First-principles data

HoAsSe (Pnma)
functional: r2SCAN
formation energy: -1.65 eV per atom

Mn2TcO4 (Imm2, #44)
functional: r²SCAN+U
formation energy: -1.88 eV per atom

Mg2H(BH4)3 (Cc, #9)
functional: r2SCAN
formation energy: -0.24 eV per atom

Ba2AcNbO6 (Fm-3m, #225)
functional: PBEsol
formation energy: -2.98 eV per atom

Ba2(BO3)Br (P-3m1, #164)
functional: r2SCAN
formation energy: -2.96 eV per atom

RbKMn2N2 (P4mm, #99)
functional: r2SCAN
formation energy: -0.31 eV per atom

quartz-type germanium dioxide
functional: PBE
formation energy: -1.58 eV per atom
measured: formation enthalpy -131.7 kcal/mol (quartz type)

cesium chromium trichloride (Pm-3m, #221)
functional: r²SCAN+U+rVV10
formation energy: -1.78 eV per atom

T-lanthanum cuprate (I4/mmm, #139)
functional: HSE06
formation energy: -2.69 eV per atom

Fe3As (P63/mmc, #194)
functional: r2SCAN
formation energy: -0.02 eV per atom

Tm4MgS7 (P63, #173)
functional: r2SCAN
formation energy: -2.23 eV per atom

NaSi2O4(OH) (Cc, #9)
functional: r2SCAN
formation energy: -2.49 eV per atom

Mn(OH)3 (Cc)
functional: r²SCAN+rVV10
formation energy: -1.42 eV per atom
measured: Mn(OH)3 (phase not stated): formation enthalpy -1.31 eV/atom (298 K, precipitated)

Li2ZnSiSe4 (I-4, #82)
functional: HSEsol
formation energy: -0.98 eV per atom

ZrAl (P6mm, #183)
functional: r2SCAN
formation energy: -0.44 eV per atom
measured: ZrAl (Cmcm): formation enthalpy -106 kJ/mol (Knudsen effusion)

BaPrCuTe3 (Cmcm, #63)
functional: PBE
formation energy: -1.26 eV per atom

tungsten trioxide (C2, #5)
functional: r²SCAN+rVV10
formation energy: -2.33 eV per atom
measured: WO3 (P21/c): formation enthalpy -842.9 kJ/mol

W3MnB4 (Pmm2, #25)
functional: r2SCAN
formation energy: -0.40 eV per atom

diamond cubic tin
functional: r2SCAN
formation energy: 0.00 eV per atom
measured: formation enthalpy -2 kJ/mol (α, cubic, relative to β-Sn)

BiBr3 (P63/mmc)
functional: r²SCAN+D4
formation energy: -0.69 eV per atom
measured: BiBr3 (P21/c): formation enthalpy -276 kJ/mol (298 K)

KAgBr4 (P21/c, #14)
functional: r²SCAN+rVV10
formation energy: -0.79 eV per atom

barium nickel tungstate (Fm-3m, #225)
functional: r²SCAN+rVV10
formation energy: -2.69 eV per atom

CsAgAt2 (Cmcm, #63)
functional: r²SCAN+rVV10
formation energy: -0.86 eV per atom

U3ON2 (C2/m, #12)
functional: r2SCAN
formation energy: -1.89 eV per atom